Computed values

r²SCAN+SOC gives tetragonal Pt5AlGa (No. 123) a density of electronic states g(E) within roughly 0.2 eV on either side of the Fermi level of 0.647 states/eV per atom.
PBEsol predicts that SnPbSe4O12 (P-1) has a ⟨ε∞⟩ of 4.082 and a directionally averaged long-wavelength refractive index of 2.020.
PBEsol gives monoclinic SrCdH2O2F2 (No. 6) a ΔEf of -2.09 eV per atom.
r²SCAN gives ScAgO2 (P63/mmc) (at 4 GPa) a lowest q = 0 optical phonon frequency ν_opt (minus sign if imaginary) of 15.49 1/cm, a directionally averaged lattice thermal conductivity κL at 300 K of 28.18 W/m-K, a κL (⊥ c, 300 K) of 24.37 W/m-K, a κph ∥ c at 300 K of 35.80 W/m-K and an average κL at 300 K (isotopically pure) of 28.32 W/m-K.
r²SCAN gives tetragonal RhCo3Zn4 (No. 123) (fixed RhPt3Zn4 cell) (remark: doubtful) a lowest q = 0 optical phonon frequency ν_opt (minus sign if imaginary) of -159.7 1/cm.
PBEsol predicts that Ge4C (R3m) (+3% biaxial strain in the (0001) plane) (remark: without LO-TO splitting) has an ω_max(Γ) of 628 1/cm.
PBEsol predicts that hexagonal Ti5AlC2 (No. 187) has a ΔEf of -0.62 eV per atom.
HSE06 predicts that tetragonal TiIrRhSn (No. 119) has a calculated energy gap of 0.00 eV.
BEEF-vdW predicts that monoclinic HfSn2PtS8 (No. 12) ((100)-plane biaxial strain: +3%, cell clamped out of plane) has a calculated Eg^dir of 0.921 eV.
r²SCAN gives RbMgAsBrCl5 (P1) a ΔEf of -1.53 eV per atom.
In the lab, Cs2AgBiBr6 (cubic double perovskite, Fm-3m) at ambient pressure shows a band gap of 2.12 eV (single crystal, 300 K, UV-visible absorption). LDA gives cubic caesium silver bismuth bromide (pressurized to 4 GPa) a calculated energy gap of 0.89 eV.
HSE06 predicts that NbW5Ta2 (I4/mmm) has a bulk elastic modulus of 281 GPa.
HSE06 predicts that trigonal Mg2STe (No. 156) ((0001)-plane biaxial strain: +2.25%, cell clamped out of plane) has a calculated energy gap of 2.36 eV.
MS-PBEl predicts that tetragonal IrCuPt4 (No. 97) has a ΔEf of 0.30 eV per atom.
HSE06 predicts that trigonal W5Mo (No. 164) has a ΔEf of 0.00 eV per atom.
OFR2 gives rhombohedral SrAl2P2 (No. 166) (remark: doubtful: the gap is so narrow that the bands may be inverted) an electron band mass of 0.36 m0.
r²SCAN predicts that hexagonal HfZrAl (No. 194) has a lattice parameter a of 4.857 Å, a c-axis lattice parameter of 5.917 Å, a density ρ of 8.152 g/cm3 and an average nearest-neighbor distance ⟨dNN⟩ of 2.855 Å.
PET-OMAD-S (machine-learned potential) predicts that Pb2MgSnTe4 (P2/m) has a cell volume per atom of 30.9 Å³ per atom.
HSE12 predicts that trigonal CaMg5As4 (No. 164) has an electron band mass of 0.33 m0.
r²SCAN predicts that monoclinic Cs3LaSc2S6 (No. 8) has a ⟨ε∞⟩ of 4.983 and a directionally averaged long-wavelength refractive index of 2.232.
MACE-MPA-0 (machine-learned potential) predicts that rhombohedral YZnSbO (No. 166) has a G_Hill of 23.33 GPa, a Young's modulus (Voigt–Reuss–Hill average) of 62.38 GPa, an elastic constant C11 of 88.37 GPa, an elastic constant C12 of 48.22 GPa, an elastic constant C13 of 51.20 GPa and an elastic constant C33 of 96.14 GPa.
PBEsol predicts that tetragonal NaLiGa2S4 (No. 82) has a hole effective mass mh* harmonically averaged over directions of 0.677 m0, a G_Hill of 15.04 GPa, a Young's modulus (Voigt–Reuss–Hill average) of 40.22 GPa, an elastic constant C11 of 71.13 GPa and an elastic constant C12 of 29.34 GPa.
LDA predicts that Cu2AgSn2 (P-3m1) (remark: doubtful) has a density of electronic states g(E) within roughly 0.2 eV on either side of the Fermi level of 0.380 states/eV per atom.
PBEsol gives tetragonal Cd2SSe (No. 122) a ΔEf of -0.59 eV per atom.